RuIr3O8 [Immm] by r²SCAN, from the optical spectrum => plasma energy of the free electrons 3.04 eV
rhombohedral C<sub>2</sub>Ta<sub>3</sub> [R-3m, rhombohedral] by r²SCAN+rVV10, from the optical spectrum => plasma energy of the free electrons 5.33 eV
Li16Cu5Al11 [F-43m] by r²SCAN, from the optical spectrum => plasma energy of the free electrons 5.96 eV
hexagonal Ca<sub>6</sub>LaPt<sub>3</sub> [P6<sub>3</sub>mc, hexagonal] by r²SCAN, from the optical spectrum => plasma energy of the free electrons 1.84 eV
monoclinic zirconium tritelluride [P2<sub>1</sub>/m, monoclinic] by r²SCAN+D4, from the optical spectrum => plasma energy of the free electrons 3.11 eV
tetragonal In<sub>3</sub>O<sub>15</sub>W<sub>5</sub> [P4/mbm, tetragonal] by r²SCAN, from the optical spectrum => plasma energy of the free electrons 3.73 eV
rhombohedral Ca<sub>2</sub>P<sub>4</sub>Th<sub>3</sub> [R-3m, rhombohedral] by r²SCAN, from the optical spectrum => plasma energy of the free electrons 3.22 eV
cubic GeMg<sub>4</sub>Pd<sub>4</sub>Sb<sub>3</sub> [P-43m, cubic] by r²SCAN+rVV10, from the optical spectrum => plasma energy of the free electrons 4.87 eV
tetragonal FeO<sub>9</sub>ReSr<sub>3</sub>V [P4mm, tetragonal], wavelength: 555, thickness: 200 by r²SCAN, from the optical spectrum => plasma energy of the free electrons 2.07 eV
orthorhombic iridium ditelluride [Pnnm, orthorhombic] by r²SCAN, from the optical spectrum => plasma energy of the free electrons 3.94 eV [measured: IrTe2 (P-3m1): plasma energy = 4.84 eV (roughly, in the basal plane, at 300 K, by optical reflectance, on a single crystal)]
orthorhombic Ag<sub>7</sub>Ba<sub>2</sub> [Cmcm, orthorhombic] by r²SCAN, from the optical spectrum => plasma energy of the free electrons 3.29 eV
rhombohedral Ca<sub>9</sub>Pd [R-3, rhombohedral] by r²SCAN, from the optical spectrum => plasma energy of the free electrons 3.23 eV
cubic CN<sub>3</sub>Ta<sub>4</sub> [Pm-3m, cubic] by r²SCAN, from the optical spectrum => plasma energy of the free electrons 9.65 eV
Au6Ge5S9 [P2221], wavelength: 555, thickness: 200 by r²SCAN+rVV10, from the optical spectrum => plasma energy of the free electrons 2.10 eV
tetragonal neptunium tetraboride [P4/mbm, tetragonal], wavelength: 350, thickness: 10 by r²SCAN, from the optical spectrum => plasma energy of the free electrons 2.43 eV
cubic H<sub>6</sub>KNi<sub>2</sub>Sr [Fm-3m, cubic] by r²SCAN, from the optical spectrum => plasma energy of the free electrons 3.01 eV
trigonal Br<sub>4</sub>SbSc<sub>4</sub>Se [P-3m1, trigonal] by r²SCAN, from the optical spectrum => plasma energy of the free electrons 2.78 eV
hexagonal Ge<sub>3</sub>Li<sub>2</sub>Na<sub>3</sub> [P6<sub>3</sub>/mcm, hexagonal] by r²SCAN, from the optical spectrum => plasma energy of the free electrons 3.03 eV
rhombohedral FeInO<sub>6</sub>Sn<sub>2</sub> [R3, rhombohedral] by r²SCAN, from the optical spectrum => plasma energy of the free electrons 2.72 eV
monoclinic Hf<sub>7</sub>Mg<sub>5</sub>N<sub>14</sub>Zr<sub>2</sub> [C2/m, monoclinic] by r²SCAN, from the optical spectrum => plasma energy of the free electrons 4.43 eV
NaSr3Si4 [Pmm2] by r²SCAN, from the optical spectrum => plasma energy of the free electrons 2.22 eV
tetragonal Co<sub>5</sub>Ga<sub>8</sub> [P4/mmm, tetragonal], wavelength: 555, thickness: 10 by r²SCAN, from the optical spectrum => plasma energy of the free electrons 2.23 eV
monoclinic Au<sub>3</sub>PdS<sub>8</sub> [P2/m, monoclinic] by r²SCAN, from the optical spectrum => plasma energy of the free electrons 4.48 eV
CaTm5MgS8 [Cmc21] by r²SCAN, from the optical spectrum => plasma energy of the free electrons 3.08 eV